Q: What does SevenNet-0+D3(BJ) (machine-learned potential) give for Ba$_{5}$Bi$_{2}$OSe (P4/mmm)?
A: The V/N is 38 Å³ per atom.

Task: estimate the PET-MAD-S 1.6 (machine-learned potential) result for CaWO$_{4}$ (calcium tungsten oxide) (P2/c).
Answer: V/N 13 Å³ per atom
When CaWO4 (I41/a) is measured, the volume is 13.03 Å³/atom (diffraction).

Q: What does DFT (r2SCAN) give for intermetallic FePd (R$\bar{3}$m)?
A: The V/N is 14 Å³ per atom.

Task: estimate the DFT-PBEsol result for AlAsGa$_{6}$Sb$_{6}$ (R3m).
Answer: V/N 28 Å³ per atom

Q: What does PET-OMat-S (machine-learned potential) give for BiTiF$_{6}$ (bismuth titanium fluoride) (R$\bar{3}$) (uniaxial strain ∥ [0001]: +1.5%) (remark: doubtful: it relaxed to a cell whose proportions differ from the given one's by over 8%)?
A: The V/N is 18 Å³ per atom.

Task: estimate the DFT-PBEsol result for intermetallic TiFe$_{4}$In (F$\bar{4}$3m) (biaxially strained by +0.8% in the (111) plane) (remark: doubtful).
Answer: V/N 13 Å³ per atom

Task: estimate the MS-B86bl result for intermetallic NbWMo$_{4}$ (Cmmm).
Answer: V/N 16 Å³ per atom

Task: estimate the EAM (force field) result for Co6CuAg (Pmm2).
Answer: V/N 12 Å³ per atom

Task: estimate the DFT (LDA) result for intermetallic YCrCo$_{6}$ (P4/mmm) (remark: doubtful).
Answer: V/N 11 Å³ per atom

Task: estimate the vdW-DF-cx result for InN$_{2}$STi$_{4}$ (P$\bar{6}$m2).
Answer: V/N 13 Å³ per atom

Task: estimate the MACE-MPA-0 (machine-learned potential) result for Ni2CuIn2 (P-3m1) (+1.5% biaxial strain in the (0001) plane).
Answer: V/N 17 Å³ per atom

Q: What does DFT (LDA) give for GePb$_{5}$Sn$_{4}$ (R3m)?
A: The V/N is 36 Å³ per atom.

Q: What does DFT-PBEsol give for intermetallic TiRh (P4/mmm)?
A: The V/N is 14 Å³ per atom.
Experimentally, TiRh (P4/mmm) has a volume of 14.60 Å³/atom (diffraction).

Task: estimate the DFT (r2SCAN) result for Ga2Al2NSb3 (Cm).
Answer: V/N 23 Å³ per atom

Task: estimate the DFT (r2SCAN) result for intermetallic Nb$_{3}$W$_{3}$Mo$_{2}$ (Cmm2).
Answer: V/N 17 Å³ per atom

Task: estimate the HSE06+D3(BJ) result for C$_{10}$H$_{6}$Br$_{2}$AgI$_{4}$N$_{2}$ (P$\bar{1}$) (P = 1 GPa).
Answer: V/N 17 Å³ per atom